First-principles data

* RuCoMn2Y2Ge4 (space group C222, no. 21): r2SCAN+rVV10 V/N 17 Å^3/atom
* Hf4AuC2S (space group P-6m2): DFT (PBEsol) lowest zone-center optical phonon frequency (negative if imaginary) 54.33 cm⁻¹, basal-plane ρ_e-ph at 300 K 40.97 μΩ·cm, phonon resistivity ρ_ph parallel to c at T = 300 K 116.1 μΩ·cm, e-ph coupling constant 0.775, electron mean free path λ (300 K) 3.456 nm
* Mg2CaEuBa2 (space group I4/mmm, no. 139): r2SCAN meta-GGA (remark: not the ground state) magnetization M 1.3 μ_B/atom
* RePt2 (space group Cmcm): DFT (PBEsol) density of electronic states g(E) within roughly 0.2 eV on either side of the Fermi level 0.658 states/eV per atom
* MgSc2Sn (space group P4/mmm): PET-OMAD-S (machine-learned potential) isotropic shear modulus μ (Hill approximation) 42.33 GPa, aggregate Young's modulus Y (VRH) 103.2 GPa, elastic stiffness constant C11 110.9 GPa, elastic stiffness constant C12 26.33 GPa, elastic stiffness constant C13 45.11 GPa, elastic stiffness constant C33 96.81 GPa
* Ta2HfSnS8 (space group P2/m, no. 10): rVV10 ρ 5.765 g/cm³, mean NN distance 2.517 Å, unit-cell edge length a 6.366 Å, b 3.563 Å, c-axis lattice parameter 11.63 Å, lattice angle β of the conventional cell 90.64 deg
* PdSrF6 (space group R-3, no. 148): r2SCAN meta-GGA formation energy per atom -2.5 eV per atom
* Cs4TlCl5 (space group I4), +2.4% uniaxial strain along [100]: r2SCAN meta-GGA static ε_r 9
* Y2CdO4 (space group Cmcm, no. 63): vdW-DF-cx formation energy per atom -3.1 eV per atom
* InScLa (space group P4/nmm, no. 129): DFT (PBEsol) formation energy per atom -0.3 eV per atom
* TiSi3C4 (space group Amm2): HSE06 hybrid DFT computed minimum direct band gap 2.558 eV
* Ag7CuP4 (space group P-43m, no. 215): r2SCAN meta-GGA formation energy per atom 0.2 eV per atom
* L12 AgPt3 (space group Pm-3m, no. 221), under uniaxial strain of +2% in the [110] direction: WC+SOC density of electronic states g(E) within roughly 0.2 eV on either side of the Fermi level 0.995 states/eV per atom, mean Fermi speed 3.564 10⁵ m/s
* Be4Se3S (space group Amm2, no. 38): DD-r2SCANH computed band-gap energy 4.3 eV
* copper zinc tin sulfide (Cu2ZnSnS4) (space group I-4, no. 82): vdW-DF3-opt1 V/N 20 Å^3/atom [expt.: volume = 20.02 Å³/atom (293 K, diffraction)]
* Mo2Ti3Si2C7 (space group R3m, no. 160), -0.75% biaxial strain parallel to (0001): DFT (PBEsol) V/N 12 Å^3/atom